| Formula | Symmetry | System | Theory | Remark | Result | experimental value |
|---|---|---|---|---|---|---|
| Sr4Ni4Sb3AsN2 | P1 | - | DFT (PBEsol) | - | E$_{f}$ -0.65 eV/atom | - |
| Rb$_{2}$MnHgCl$_{6}$ | R-3 | - | PBEsol+DMFT | not the ground state | largest persistent d-electron local moment in the paramagnet 4.841 Bohr magnetons; largest instantaneous d-electron local moment 4.858 Bohr magnetons | - |
| LaAg$_{2}$Sn | P6$_{3}$/mmc | - | TASK | - | DOS within ~0.4 eV of E$_{F}$ 0.521 states/eV per atom | - |
| La$_{2}$Au$_{3}$Cu | Pmm2 | V$_\text{Cu}^{0}$, 24-atom supercell, referenced to the pure elements | PET-MAD-S 1.6 (machine-learned potential) | - | formation energy 0.46 eV | - |
| Pd2In3 | P-3m1 | Hf substituting for Pd, 1 in 12 | r2SCAN meta-GGA | doubtful | ΔE$_{sub}$ 2.11 eV | - |
| BaIrIn$_{4}$ | Pmma | - | r2SCAN meta-GGA | - | length of lattice vector a 8.678 angstrom; b lattice parameter 4.432 angstrom; c 7.994 angstrom; density ρ 8.521 g/cm^3; nearest-neighbor distance averaged over all atoms 2.875 angstrom; mean In–neighbor distance (2 nearest neighbors) 2.813 angstrom | a = 8.642, b = 4.396, c = 7.906 Å (273 K, diffraction, on the paper's own axes) |
| CsRbCd$_{2}$SbAs | Imm2 | - | PBEsol+D3(BJ) | doubtful: it includes the strain energy of another functional's geometry | energy of mixing ΔE$_{mix}$ (reference states: CsRbCd$_{2}$Sb$_{2}$ and CsRbCd$_{2}$As$_{2}$, both in space group P4mm) 10.97 meV/atom | - |
| CuIn2Se3Cl | Cm | - | SevenNet-l3i5 (machine-learned potential) | without LO-TO splitting | highest optical phonon frequency at Γ 255 cm⁻¹ | - |
| Zr$_{2}$FeAl$_{3}$ | R-3m | Sc$_\text{Zr}$, 1 out of 8 | HSE06 hybrid DFT | doubtful: it includes the strain energy of another functional's geometry | ΔE$_{sub}$ -0.19 eV | - |
| Pt$_{5}$PdGe$_{2}$Si | Cm | Pt$_\text{Ge}^{0}$, 27-site supercell | r2SCAN meta-GGA | - | average outward relaxation of the first-neighbor shell around the defect 0.122 angstrom; largest displacement of a host atom 0.839 angstrom | - |
| Sc$_{5}$Fe | C2/m | - | MS-PBEl | doubtful: it includes the strain energy of another functional's geometry | E$_{f}$ -0.01 eV/atom | - |
| Mg$_{2}$Y$_{3}$Au$_{3}$Zn | Amm2 | (010) slab, slab thickness = 19.5 Å | DFT (PBEsol) | - | γ$_{surf}$ 1.37 J m-2 | - |